crystal & space group & case & theory & remark & result & experiment \\
\hline
Sr2Pd & I4/mcm & (101) surface, 5.1 Å film & HSE06 & - & calculated band gap E_g 0.00 eV & - \\
tetragonal SnNi₃Pt₄ & I4/mmm, No. 139 & (100)-oriented surface, 3.9 Å thick layer & HSE06 & doubtful & work function Φ 4.78 eV & - \\
rhombohedral Na₅HCl₄ & R3̄m, No. 166 & (112̄0)-oriented surface, 7.8 Å thick layer & HSE06 & - & calculated minimum direct energy gap 4.189 eV & - \\
tetragonal AgRaLiAs₂ & I4̄m2, No. 119 & (100)-oriented surface, 9.2 Å thick layer & GGA-PBEsol & - & surface energy 0.78 J m-2 & - \\
Ga7Te10 & R32 & C substituting for Ga (site 1 of 3), 1 in 14 & HSE06 & - & substitution energy E_sub 5.17 eV & - \\
CaPS3 & - & C substituting for P in a sheet, 1 in 6 & N12-SX & doubtful: the cell's symmetry or starting geometry may have kept it from a lower structure & IP 7.30 eV & - \\
tetragonal Rh₂TaMg & I4/mmm, No. 139 & (100)-oriented surface, 8.4 Å thick layer & rev-vdW-DF2 & - & work function Φ 4.67 eV & - \\
Nb4AuSiC2 & P-6m2 & P substituting for C, 1 in 8 & vdW-DF2 & - & density of states within about 0.4 eV of the Fermi energy 0.537 states/eV per atom & - \\
InGa2AlSb4 & P-4m2 & - & GW (G0W0 from r²SCAN) & - & calculated maximum bandgap in the neighbourhood of the Fermi energy 0.801 eV; calculated E_LUMO − E_HOMO 0.801 eV & - \\
NbO2I & - & sheet & r²SCAN & - & calculated maximum bandgap in the neighbourhood of the Fermi energy 1.217 eV; calculated E_LUMO − E_HOMO 1.217 eV & - \\
hexagonal Pd₆Sb₂P & P6̄2m, No. 189 & (101̄0)-oriented surface, 12.0 Å thick layer & HSEsol & - & calculated band gap E_g 0.00 eV & - \\
tetragonal ordered Cd₀.₅Zn₀.₅O & I4̄2d, No. 122 & neutral point defect V(Cd), 32-atom host supercell, chemical potentials taken from the elemental phases & GGA-PBEsol & - & defect formation enthalpy ΔH_f 4.51 eV & - \\
CaZr2Ir2 & Fmmm & - & LDA & - & V/N 21.3 A^3/atom & - \\
rhombohedral AuMg₂Ba & R3m, No. 160 & - & HISS & - & density of states within about 0.2 eV of the Fermi energy 0.518 states/eV per atom; mean carrier speed at the Fermi energy 6.139 10⁵ m/s & - \\
orthorhombic Ga₂Te₅ & Cmc2₁, No. 36 & 2D sheet, 1 layer thick & rVV10 & - & calculated minimum direct energy gap 0.831 eV & Ga2Te5 (I4/m): smallest direct gap 1.36 eV (film, optical absorption corrected for scattering) \\
Hg5S2Se3 & Cm & - & Stillinger-Weber (force field) & - & bulk modulus B_0 58 GPa & - \\